Calculated properties

LaNiPtGa (R3m, No. 160) | rev-vdW-DF2 | density of states within about 0.2 eV of the Fermi level: 0.621 states/eV per atom
gallium(III) nitride (R3m, No. 160), under 2.5 GPa | DFT-PBEsol (remark: without LO-TO splitting) | highest zone-center phonon frequency: 714 cm-1; vs measured: GaN (F-43m) at ambient pressure: highest zone-centre phonon 552 cm⁻¹
tellurium disulfide (C2, No. 5), +3.6% equibiaxial strain in (100) | rev-vdW-DF2 (remark: doubtful: it relaxed to a cell whose proportions differ from the given one's by over 8%) | energy relative to the unstrained cell: 9.796 meV/atom | mean in-plane stress, positive in tension: 1.744 GPa
calcium zirconium oxide (R-3, No. 148) | DFT-PBEsol | static dielectric constant: 15.0; vs measured: CaZrO3 (Pnma): static permittivity 28 (ceramic, 293 K, at 5 GHz)
4Ha-tantalum diselenide, -1% equibiaxial strain in (0001) | DFT (LDA) | density of states within about 0.4 eV of the Fermi level: 0.673 states/eV per atom
SbAs3N4O4 (P1) | r2SCAN+D4 (remark: doubtful) | hole mass (harmonic mean over directions): 2.269 m_e
Na2PbHgCl6 (R3), -0.75% uniaxial strain along [1-100] | DFT-r2SCAN | mean transverse strain: 0.293 %
MnSi2 (Fm-3m) | OFR2 | net magnetic moment: 0.62 μB/atom
Sr2AuCu (R3m, No. 160) | DFT-r2SCAN | formation energy: -0.42 eV/atom
TaNi2P2 (P-3m1, No. 164) | DFT-HSE06 | density of states within about 0.2 eV of the Fermi level: 0.362 states/eV per atom
TiPtAu2 (Cmcm, No. 63) | SevenNet-0 (machine-learned potential) (remark: doubtful: it relaxed to a cell whose proportions differ from the given one's by over 8%; without LO-TO splitting) | highest zone-center phonon frequency: 159 cm-1
SnH3Cl (Cmc2_1, No. 36), under 4 GPa | vdW-DF-cx | volume: 14.3 Å³/atom
Ti5Pd (Cmmm) | MACE-MPA-0 (machine-learned potential) | formation energy: -0.19 eV/atom
InAl2N3 (P-3m1, No. 164), uniaxial strain ∥ [1-100]: +1% | PET-OMat-S (machine-learned potential) | mean lattice thermal conductivity at 300 K: 9.120 W/(m K) | lattice thermal conductivity across the c axis at 300 K: 9.754 W/(m K) | lattice thermal conductivity along the c axis at 300 K: 7.851 W/(m K) | mean lattice thermal conductivity at 300 K with a single isotope of each element: 9.125 W/(m K)
ZnCd2Al3Bi3Te3 (Cm, No. 8) | SevenNet-0 (machine-learned potential) | lowest optical phonon at the zone centre (negative if imaginary): 36.16 cm⁻¹
TiMo3Se2Te6 (P3m1, No. 156), uniaxial strain ∥ [1-100]: +1% | r2SCAN+rVV10 (remark: without LO-TO splitting) | highest zone-center phonon frequency: 323 cm-1